Computed values

Task: estimate the anisotropic Eliashberg theory in r2SCAN result for orthorhombic MgPd2 (Pnma).
Answer: superconducting temperature by anisotropic Eliashberg theory in r2SCAN, with any correction for spin-orbit coupling 0.0 K

Q: What does Boltzmann equation in r2SCAN give for monoclinic BiInO4 (P2_1/c)?
A: The share of the lattice thermal conductivity that is tunnelling between modes at 300 K by the Boltzmann equation in r2SCAN is 1.87 %, the ratio of the best direction's lattice thermal conductivity to the worst's at 300 K by the Boltzmann equation in r2SCAN is 1.32, the lattice thermal conductivity in r2SCAN at 300 K in the worst direction is 12.8 W/(m K), the mean width of the phonons, as a share of their frequency, at 300 K by the Boltzmann equation in r2SCAN is 1.23 % and the mean lattice thermal conductivity at 300 K by the Boltzmann equation in r2SCAN is 14.20 W/(m K).

Q: What does r2SCAN+U give for tetragonal CuNiMnO4 (P4_322)?
A: The bulk modulus is 183 GPa.

Q: What does r²SCAN give for Ca2Pd2Sn (C2/c)?
A: The volume is 22.8 Å³/atom.

Q: What does r2SCAN+rVV10 give for rhombohedral CrSnSe3 (R-3) (remark: the magnetic order is undecided)?
A: The largest atomic moment is 2.97 μB, the magnetisation is 0.29 T and the lead of parallel spins over the best other order is 6 meV per magnetic atom.

Task: estimate the r²SCAN result for rhombohedral LaYO3 (R3c).
Answer: density 5.82 g/cm³, energy above competing phases 30 meV/atom and cohesive energy 7.06 eV/atom

Task: estimate the HSEsol result for wurtzite MgTe.
Answer: electronic permittivity 5.04, lowest optical vibration at Γ 40 cm⁻¹ and highest vibration at Γ, with the longitudinal shift 292 cm⁻¹

Q: What does Meep, on r2SCAN with the gap of HSE06 give for CuPdO2 (Pmna)?
A: The contrast of the mask's dense lines is 99.9 % and the mask's difference in best focus between two pitches is 7.3 nm.

Q: What does Boltzmann equation in r2SCAN give for hexagonal GaP (temperature: 300, grain: 1)?
A: The mean lattice thermal conductivity at 300 K by the Boltzmann equation in r2SCAN is 108.87 W/(m K), the lattice thermal conductivity in its worst direction at 300 K by the Boltzmann equation in r2SCAN is 103.81 W/(m K), the ratio of the best direction's lattice thermal conductivity to the worst's at 300 K by the Boltzmann equation in r2SCAN is 1.07, the mean width of the phonons, as a share of their frequency, at 300 K by the Boltzmann equation in r2SCAN is 0.58 %, the share of the lattice thermal conductivity that is tunnelling between modes at 300 K by the Boltzmann equation in r2SCAN is 0.04 % and the mean lattice thermal conductivity in grains of 1 nm at 300 K by the Boltzmann equation in r2SCAN is 0.784 W/(m K).
When GaP (F-43m) is measured, the thermal conductivity is 77 W/(m K) (300 K, handbook value).

Task: estimate the r2SCAN+rVV10 result for CrB-type YSi.
Answer: calculated band gap 0.00 eV
Measurements on it find a band gap of 0 eV (metallic, no gap).

Task: estimate the r2SCAN+rVV10 result for CuBeGaSe3 (Cm).
Answer: bulk modulus 75 GPa

Task: estimate the r2SCAN+U result for orthorhombic Fe2TiO5 (Cmcm).
Answer: bulk modulus 189 GPa

Task: estimate the ensemble Monte Carlo (on r2SCAN's valleys corrected by HSE06) result for orthorhombic Zn3Sn2O7 (Cmc2_1).
Answer: maximum drift velocity of electrons 2.45 10⁷ cm/s, field at which electrons reach 90% of their maximum velocity 270 kV/cm, electron mobility along the field by Monte Carlo 120 cm²/(V s), mean energy of electrons at 300 kV/cm 0.530 eV, mean velocity of electrons over their first 50 nm at 300 kV/cm 2.18 10⁷ cm/s and drift velocity of electrons at 300 kV/cm 2.37 10⁷ cm/s

Q: What does PBEsol give for HfSiO4 (I41/amd) (temperature: 300, grain: 20)?
A: The lattice thermal conductivity along c at 300 K by the Boltzmann equation in PBEsol is 20.94 W/(m K).
As measured, HfSiO4 (I41/amd) has a thermal conductivity of 13.3 W/(m K) (polycrystal, 97.6% dense, 303 K, laser flash and hot disk).

Q: What does Boltzmann equation in r2SCAN, with Cs's mass set to 39.1 give for monoclinic Cs4IrO4 (C2/m) (temperature: 300, mass of: Cs, mass: 39.1) (remark: without scattering by spins)?
A: The lattice thermal conductivity along b at 300 K by the Boltzmann equation in r2SCAN, with one element's mass changed is 1.52 W/(m K) and the lattice thermal conductivity along c at 300 K by the Boltzmann equation in r2SCAN, with one element's mass changed is 1.14 W/(m K).

Q: What does an optimally tuned hybrid (PBE-based) give for monoclinic AgAuO2 (P2_1/c)?
A: The tuned share of exact exchange at short range is 38.0 % and the spread of the Wannier function that it's tuned on is 0.86 Å².

Q: What does strained cells' stresses (r2SCAN) give for orthorhombic KP (P2_12_12_1)?
A: The longitudinal modulus, as AMSET was given it is 36 GPa.

Q: What does r²SCAN give for tetragonal Ta2Ge (I4/mcm)?
A: The volume is 16.7 Å³/atom.

Task: estimate the r2SCAN+rVV10 result for the (001) monoclinic Tl3BSe2S surface (P2_1/m).
Answer: surface energy 0.26 J/m2

Q: What does r2SCAN+U give for triclinic PdV2O6 (P-1) (temperature: 300)?
A: The lattice thermal conductivity in its best direction at 300 K by the Boltzmann equation in r2SCAN+U is 10.62 W/(m K), the mean lattice thermal conductivity with one isotope of each element at 300 K by the Boltzmann equation in r2SCAN+U is 8.03 W/(m K), the share of the heat-carrying phonons' scattering that is by four-phonon collisions at 300 K by the Boltzmann equation in r2SCAN+U is 8.2 %, the free path beyond which half of the heat is carried at 300 K by the Boltzmann equation in r2SCAN+U is 12.0 nm, the lattice thermal conductivity along a at 300 K by the Boltzmann equation in r2SCAN+U is 8.97 W/(m K) and the lattice thermal conductivity along b at 300 K by the Boltzmann equation in r2SCAN+U is 9.77 W/(m K).

Q: What does r2SCAN+U give for orthorhombic Cu2MgO3 (Cmmm)?
A: The energy of formation is -1.31 eV/atom.

Task: estimate the r²SCAN result for tetragonal Y3Ni4B4C3 (I4/mmm).
Answer: calculated band gap 0.00 eV

Q: What does HSE06 give for Mg2Ga2Te5 (C2)?
A: The net moment is 0.00 μB/atom.

Q: What does AMSET (on r2SCAN's bands) give for Zn3BeS4 (R3m)?
A: The mobility of electrons in the photodiode is 271.1 cm²/(V s) and the mobility of holes in the photodiode is 34.1 cm²/(V s).

Q: What does r²SCAN give for orthorhombic Na2UO4 (Pbam)?
A: The electronic permittivity is 3.58, the lowest optical vibration at Γ is 58 cm⁻¹ and the highest vibration at Γ, with the longitudinal shift is 795 cm⁻¹.

Task: estimate the r²SCAN result for orthorhombic Mg2Ni2Sn (Immm).
Answer: resistivity at 300 K of a square wire 8 nm wide in r2SCAN 13.3 μΩ cm

Task: estimate the r2SCAN+U with the gap of HSE06, with independent particles result for triclinic Mg2V4O9 (P-1).
Answer: film's extinction coefficient k at 193 nm 0.99 and film's refractive index n at 193 nm 2.47

Q: What does r²SCAN give for Gd3AlO (Pm-3m) (remark: without scattering by electrons or spins; metallic, and in good metals electrons carry most of the heat; the lattice part leaves out scattering by electrons, so may be too high)?
A: The lattice thermal conductivity along a at 300 K by the Boltzmann equation in r2SCAN is 7.33 W/(m K), the lattice thermal conductivity along b at 300 K by the Boltzmann equation in r2SCAN is 7.33 W/(m K), the lattice thermal conductivity along c at 300 K by the Boltzmann equation in r2SCAN is 7.33 W/(m K), the mean lattice thermal conductivity with one isotope of each element at 300 K by the Boltzmann equation in r2SCAN is 7.49 W/(m K) and the lattice thermal conductivity in its best direction at 300 K by the Boltzmann equation in r2SCAN is 7.33 W/(m K).

Q: What does Boltzmann equation in r2SCAN+rVV10, with Cd's mass set to 21.1 give for rhombohedral CdAlSbTe (R3m) (temperature: 300, mass of: Cd, mass: 21.1)?
A: The mean lattice thermal conductivity at 300 K by the Boltzmann equation in r2SCAN, with one element's mass changed is 11.61 W/(m K), the lattice thermal conductivity in its best direction at 300 K by the Boltzmann equation in r2SCAN, with one element's mass changed is 12.14 W/(m K), the lattice thermal conductivity in its worst direction at 300 K by the Boltzmann equation in r2SCAN, with one element's mass changed is 10.54 W/(m K), the ratio of the best direction's lattice thermal conductivity to the worst's at 300 K by the Boltzmann equation in r2SCAN, with one element's mass changed is 1.15, the mean lattice thermal conductivity with one isotope of each element at 300 K by the Boltzmann equation in r2SCAN, with one element's mass changed is 11.91 W/(m K) and the mean width of the phonons, as a share of their frequency, at 300 K by the Boltzmann equation in r2SCAN, with one element's mass changed is 1.14 %.

Task: estimate the r²SCAN result for the (103) tetragonal Fe3GaSi2 surface (P4/mmm) (no spin).
Answer: work function 4.88 eV

Q: What does r2SCAN+rVV10 give for orthorhombic Mg2CdTeS2 (Cmc2_1)?
A: The density is 3.72 g/cm³, the energy above competing phases is 110 meV/atom and the cohesive energy is 3.46 eV/atom.

Task: estimate the r²SCAN result for HfVO4 (C2/m).
Answer: free path beyond which half of the heat is carried at 300 K by the Boltzmann equation in r2SCAN 46.0 nm and share of the heat-carrying phonons' scattering that is by four-phonon collisions at 300 K by the Boltzmann equation in r2SCAN 8.7 %